Computed values

PET-OMat-S+D3(BJ) (machine-learned potential) gives a sheet of GaAlTe2 a mean in-plane Young's modulus of the sheet of 57.29 N/m.

GGA-PBE predicts that PtPdGe2 (Pmn21) has a formation energy of -0.47 eV/atom.

LAK predicts that a (100)-oriented surface of Pb₂SnTiO₆ (No. 87) (slab thickness = 11.4 Å) (remark: doubtful: it includes the strain energy of another functional's geometry) has a surface energy of 1.13 J/m2.

GGA-PBE gives copper-site gallium (Ga_{Cu}) in CuTi₂S₄ (No. 141) (sublattice concentration 1/4) a lattice constant a of 7.112 Å, a lattice constant c of 10.05 Å, a mean distance from the doped site to its 4 nearest neighbours of 2.301 Å and a change in volume per atom of 1.092 %.

r²SCAN predicts that titanium-site scandium (Sc_{Ti}) in TiWAl₆ (No. 123) (sublattice concentration 1/4) (remark: doubtful: it includes the strain energy of another functional's geometry) has a substitution energy of 0.40 eV.

GGA-PBEsol gives a (110)-oriented surface of zinc-blende SiGe (film thickness: 9.8 Å, termination: H) an electron affinity of 3.49 eV.

DFT-LDA predicts that a 2D sheet of β-gallium selenide (No. 194) (3-layer stack) has an electron affinity of 4.20 eV. In experiments on GaSe (phase not stated), the electron affinity is 3.35 eV.

GGA-PBE gives bismuth-site selenium (Se_{Bi}) (next to 2 Li and 9 Na) in Na₃Li₃Bi₂ (No. 187) (sublattice concentration 1/6) (remark: doubtful) a net spin moment of the cell of 0.184 μB and a largest spin moment on one atom of 0.003 μB.

PET-OMAD-S (machine-learned potential) gives Hf₃ZrN₄ (No. 221) a shear modulus (Hill average) of 154.4 GPa, a Young's modulus (Hill average) of 387.4 GPa, a highest zone-centre vibration of the computed cell of 531.9 cm⁻¹, an energy of mixing from HfN and ZrN in the Fm-3m structure of -0.517 meV/atom, a Poisson's ratio (Hill average) of 0.255 and a longitudinal speed of sound in a polycrystal of 6.160 km/s.

LAK gives Sr₂Li₂AlSn (No. 186) (remark: doubtful: it includes the strain energy of another functional's geometry) an energy of mixing from SrLiSn and SrLiAl in the P63/mmc structure of -7.631 meV/atom.

GGA-PBEsol predicts that neutral interstitial sulfur (Sᵢ) in Sc₂O₂S (scandium oxysulfide) (No. 194) (30-atom simulation cell, with respect to the elemental phases) has a formation energy of 3.92 eV.

PBE+D3(BJ) gives a neutral vacant sulfur site (Va_{S}) in In₃GaSe₃S (No. 156) (32-atom simulation cell, with respect to the elemental phases) a formation energy of 2.88 eV.

WC gives a (111)-oriented surface of Ni (nickel) (No. 225) (slab thickness = 16.3 Å) a net magnetic moment of 0.65 μB/atom.

rSCAN predicts that a neutral interstitial lithium atom (Liᵢ) in α-quartz silica (No. 152) (27-atom host supercell, Si-rich regime) (remark: doubtful: it includes the strain energy of another functional's geometry) has a formation energy of 1.51 eV.

GGA-PBEsol predicts that ScBr2Cl (Pm) (remark: doubtful) has a mean electron effective mass of 1.18 m_e.

r²SCAN+rVV10 gives a 2D sheet of GeSb₂Te₄ (GST124) (No. 160) (number of layers: 1) (remark: doubtful) an ionization energy of 4.67 eV.

GGA-PBEsol predicts that InPdAu₃Sn₃ (No. 6) has a formation energy of -0.19 eV/atom.

r²SCAN+rVV10 gives a 2D sheet of epsilon-indium monoselenide (number of layers: 1) a calculated band gap of 2.09 eV. In experiments on InSe (P-6m2), the optical gap is 1.9 eV (film, 2 layers, 300 K, photoluminescence).

GGA-PBEsol predicts that a neutral O vacancy (site 7 of 8) in Hf2MoWO10 (Cm) (28-atom cell) has a largest shift of a host atom of 0.373 Å.

r²SCAN predicts that a (111)-oriented surface of Fe (iron) (No. 225) (slab thickness = 9.8 Å) (remark: doubtful) has a density of states within about 0.2 eV of the Fermi level of 1.697 states/eV per atom.

PBE+D3(BJ) gives a 2D sheet of Hf₃S₄Se₂ (No. 8) (number of layers: 1) (remark: doubtful) a mean electron effective mass of 0.39 m_e.

PET-MAD-S 1.6 (machine-learned potential) predicts that the (11-20) surface of Mg2STe (P3m1) (10.7 Å film) has a surface energy of 0.35 J/m2.

r²SCAN gives a neutral vacant titanium site (Va_{Ti}) (6-fold site) in Ti₃W₃Al₂C₄ (No. 164) (48-atom simulation cell, with respect to the elemental phases) a formation energy of 5.85 eV.

GGA-PBEsol predicts that a (112̄0)-oriented surface of CuInSSe (No. 156) (slab thickness = 6.0 Å) has a mean distance to the nearest neighbour of 2.373 Å, a distance between the film's outermost nuclei of 4.568 Å and a shortest distance between two atoms of 2.327 Å.